Computed values

karrooite (MgTi2O5) (Cmcm) by SG4 → average volume per atom 11.3 Å^3/atom [experiment: volume 11.37 Å³/atom (diffraction)]
orthorhombic scandia (Pbcn, no. 60) by SevenNet-0 (machine-learned potential) → E_form -3.54 eV/atom [experiment: Sc2O3 (Ia-3): formation enthalpy -1906.7 kJ/mol (298 K)]
Sr3Ru2O7 (I4/mmm), +5.4% shear strain between [110] and [001] by CHGNet 0.3.0 (machine-learned potential) → energy difference ΔE with respect to the unstrained lattice 4.229 meV/atom, shearing stress 1.932 GPa
tetragonal Au3Sn (I4/mmm, no. 139) by WC → electronic density of states near the Fermi level (within about 0.2 eV) 0.273 states/eV per atom, mean carrier speed at the Fermi energy 9.131 10⁵ m/s
V15Ta (Cmmm) by PBEsol → average volume per atom 13.3 Å^3/atom
monoclinic CCl3F3Si (C2/m, no. 12), under uniaxial strain of +2.4% in the [100] direction by r2SCAN+D3(BJ)-ATM (remark: doubtful) → directionally averaged hole effective mass (harmonic mean) 2.869 m₀
tetragonal ordered Ga0.2Al0.8Sb0.4As0.6 (I-4m2, no. 119) by r2SCAN+D3(BJ) → average volume per atom 24.9 Å^3/atom
rhombohedral BGa3InP5 (R3m, no. 160), (11-20) plane strained biaxially by -1.5% by HSE06 → lattice parameter a 3.761 Å, lattice parameter c 46.33 Å, mass density 4.245 g/cm³, average nearest-neighbor distance 2.241 Å, minimum distance from P to its nearest neighbors 1.939 Å, distance from P to its farthest first-shell neighbor 2.497 Å
orthorhombic LaO4Sc2 (Cmcm, no. 63) by PBEsol → calculated E_gap 0.00 eV
hcp lutetium, under uniaxial strain of +1.5% in the [11-20] direction by r2SCAN (remark: without LO-TO splitting) → maximum zone-center phonon frequency (no LO-TO splitting) 128 1/cm
orthorhombic AgTa2 (Fmmm, no. 69) by MACE-MPA-0 (machine-learned potential) → bulk modulus 165 GPa
monoclinic AlHfN6Zr4 (C2/m, no. 12), (001) plane strained biaxially by -1% by HSE06 → electronic density of states near the Fermi level (within about 0.4 eV) 0.209 states/eV per atom, energy difference ΔE with respect to the unstrained lattice 3.289 meV/atom, average in-plane stress (tensile positive) -4.212 GPa
monoclinic C2Pd2Pt (C2, no. 5), constrained to the Pd2PtB2 lattice by r2SCAN → average nearest-neighbor distance 2.005 Å, mean bond length between the C site and its 7 nearest neighbours 2.342 Å
monoclinic bismuth monosulfide (C2/m, no. 12) by HSE06+D3(BJ) → calculated E_gap 0.00 eV
tetragonal ClCuEuS (P4/nmm, no. 129) by PBEsol → average volume per atom 19.0 Å^3/atom
trigonal Al2C4Hf5Nb (P3m1, no. 156) by PBEsol → average volume per atom 14.6 Å^3/atom
RhCuAl (Fmmm) by r2SCAN → calculated E_gap 0.00 eV
monoclinic Ge3Ru2 (C2/c, no. 15) by HSE06 → calculated E_gap 0.87 eV [experiment: Ge3Ru2 (high-temperature, P-4c2): band gap 0.34 eV (thermal gap)]
monoclinic C10H6O6 (C2/c, no. 15), 1.5 GPa by r2SCAN+D3(BJ) → average volume per atom 9.0 Å^3/atom [experiment: C10H6O6 (C2/c) at ambient pressure: volume 10.47 Å³/atom (296 K, diffraction)]
triclinic ordered In0.2Al0.4Ga0.4Sb (P1, no. 1) by HSE06 → calculated E_gap 1.13 eV
tetragonal HfO4V (P4/nmm, no. 129) by LAK → electronic density of states near the Fermi level (within about 0.4 eV) 0.150 states/eV per atom, electron spin polarization in an energy window around EF 96.23 %, highest spin magnetic moment among all atomic sites 1.119 Bohr magnetons
CV2 (P-3m1), -2.4% uniaxial strain along [0001] by HSE06 → average volume per atom 10.3 Å^3/atom [experiment: unstrained CV2 (Pbcn): volume 10.99 Å³/atom (diffraction)]
ZnCN2 (P63/mmc) by PBEsol → E_form -0.02 eV/atom
MgVPO6 (Cm) by PBEsol → average volume per atom 11.9 Å^3/atom